Calculated properties

When a neutral Ti-on-Zr antisite in Zr2TiVS8 (P-3m1) (36-atom cell) is calculated with r²SCAN+D3(BJ) (remark: doubtful: the cells may differ in a second way, such as a distortion that only some of them made, so their differences needn't come from the stated change), the max. atomic spin moment ms is 1.361 μ_B. When CdHg5S2Se2Te2 (C2) is calculated with DFT-r2SCAN, the volume per atom is 30.2 A^3/atom. We ran DFT-HSE06 on NaCl-type strontium sulfide(110) (10.6 Å thick) and found that its calculated minimum direct band gap is 2.869 eV. In experiments on bulk SrS (NaCl structure, Fm-3m), the smallest direct gap is 4.83 eV (2 K, at X). When the (100) surface of Co2N (Pnnm) (4.2 Å film) is calculated with DFT-PBEsol, the average distance from each atom to its closest neighbor is 1.816 Å, the film thickness (nucleus to nucleus) is 2.895 Å and the minimum interatomic distance is 1.785 Å. We ran DFT-r2SCAN on a Ga_Si center (site 10 of 10) in C1 Si10 Sn1 (Pm, #6) (1 out of 40) and found that its calculated E_LUMO − E_HOMO is 0.000 eV. We ran DFT-HSE06 on a Li_Sn center in kesterite CZTSe (I4̄, #82) (1 out of 5) and found that its calculated largest gap near EF is 0.871 eV and its calculated E_LUMO − E_HOMO is 0.000 eV. Experimentally, undoped Cu2ZnSnSe4 (tetragonal (kesterite or stannite), I-4) has a band gap of 0.93 eV (300 K, spectroscopic ellipsometry). When a neutral Y-on-Mn antisite defect in Al1 Mn1 S4 Y1 (Imma) (supercell of 28 atoms) is calculated with DFT-HSE06 (remark: not the ground state), the total spin moment ms of the cell is 14.19 μ_B and the max. atomic spin moment ms is 4.501 μ_B. When Co1 Ni2 Se4(010) (C2/m, #12) (5.4 Å thick) is calculated with DFT-HSE06, the work function Φ is 5.30 eV. When Al2 Ir5 Ru3 Ta6 (I4mm, #107) is calculated with vdW-DF2, the calculated VBM–CBM gap is 0.00 eV. We ran HISS on Al6 Co2 Ni1 Rh2 Ru1 (Pmm2, #25) and found that its calculated VBM–CBM gap is 0.00 eV. We ran PET-OMAD-S (machine-learned potential) on a Ta_Y center (site 1 of 3) in Ag1 Y5 (P4/mmm, #123) (1 out of 20) and found that its ΔE_sub is 1.42 eV. We ran DFT-r2SCAN on an Ag_Cu center in Cu1 Rh3 Y2 (R3̄m, #166) (1 out of 4) and found that its unit-cell edge length a is 5.410 Å, its lattice parameter c is 12.41 Å, its mean dopant-site bond length (CN = 6) is 2.666 Å and its ΔV/V (per-atom volumes) is 1.591 %. When Co1 V8(110) (I4/mmm, #139) (6.2 Å thick) is calculated with DFT-HSE06, the mean density of states in a window of roughly ±0.2 eV centred on EF is 0.806 states/eV per atom. When Sc2Pd3Al (P-3m1) is calculated with r²SCAN+D3(BJ), the volume per atom is 16.3 A^3/atom. We ran r²SCAN+D3(BJ) on Br3 Cl1 I4 Zr4 (P1, #1) and found that its calculated density is 5.392 g cm⁻³, its average distance from each atom to its closest neighbor is 2.775 Å, its unit-cell edge length a is 7.219 Å, its length of lattice vector b is 7.529 Å, its lattice parameter c is 7.686 Å and its average distance from Cl to its 3 nearest neighbors is 2.626 Å. When Nb8 Ta1(100) (I4/mmm, #139) (19.6 Å thick) is calculated with DFT-HSE06 (remark: doubtful: it includes the strain energy of another functional's geometry), the γ_surf is 2.39 J/m².